| Compound | Symmetry | System | Method | Cell volume per atom [Å^3/atom] | measured |
|---|---|---|---|---|---|
| rhombohedral zinc(II) chloride (ZnCl$_2$) | #166 | - | rev-vdW-DF2 | 21.2 | ZnCl2 (P21/c): volume 25.33 Å³/atom (diffraction) |
| Ta2NbSe2Te4 | Cm | +0.75% uniaxial strain along [001] | PBE+D3(BJ) | 23.6 | - |
| In4SeS3 | P3m1 | - | PET-OMat-S+D3(BJ) (machine-learned potential) | 27.1 | - |
| Heusler InNi$_2$Mg | - | - | r²SCAN | 14.3 | - |